DFT results

Within DFT-PBEsol, orthorhombic Nb2Si4TiV [Pmm2] is found to have a formation energy of -0.4 eV atom⁻¹.

Within DFT-r2SCAN, tetragonal Al2NbRu4Ti [P4/mmm] ((2+2) SL) (remark: doubtful: the k-mesh, or the interpolation on it, may be too coarse) is found to have an electronic DOS in a window of about ±0.4 eV centered on the Fermi energy of 0.396 states/eV per atom.

Within PBE+D3, a two-dimensional crystal of BeCSSi (bilayer, parallel stacking, S over Be) (remark: doubtful) is found to have an ionization potential (IP) of 4.9 eV.

Within PET-MAD-S 1.6 (machine-learned potential), Mo [Im-3m] is found to have a V/N of 16 Å^3/atom. In the lab, Mo (Im-3m) shows a volume of 15.58 Å³/atom (diffraction).

tetragonal AgCu2Ni [I4/mmm] was studied in DFT-PBEsol, where its V/N equals 12 Å^3/atom.

Within DFT (LDA), a two-dimensional crystal of BiSbSeTe2 (bilayer, parallel stacking, Te over Se) is found to have an ionization potential (IP) of 5.2 eV.

Within PET-OMat-S (machine-learned potential), hexagonal MoN2Ta [P-6m2] is found to have a bulk modulus K of 354 GPa.

A two-dimensional crystal of tungsten disulphide (bilayer, parallel stacking, S over W) was studied in PBEsol0 (remark: doubtful), where its EA equals 3.5 eV.

Within DFT-PBEsol, a two-dimensional crystal of tantalum(IV) sulfide (bilayer, one layer rotated by 180°, S directly above Ta) is found to have an electronic DOS in a window of about ±0.2 eV centered on the Fermi energy of 0.744 states/eV per atom.

Within PBE+D3(BJ), a two-dimensional crystal of titanium(IV) sulfide (parallel bilayer, S-on-S stacking) is found to have a calculated energy gap of 0.0 eV.

Within TPSS, monoclinic As2MoNb [P21/m] (remark: doubtful: it includes the strain energy of another functional's geometry) is found to have a formation energy of -0.4 eV atom⁻¹.

A two-dimensional crystal of molybdenum diselenide (parallel bilayer, Se-on-Se stacking) was studied in rev-vdW-DF2, where its EA equals 4.1 eV.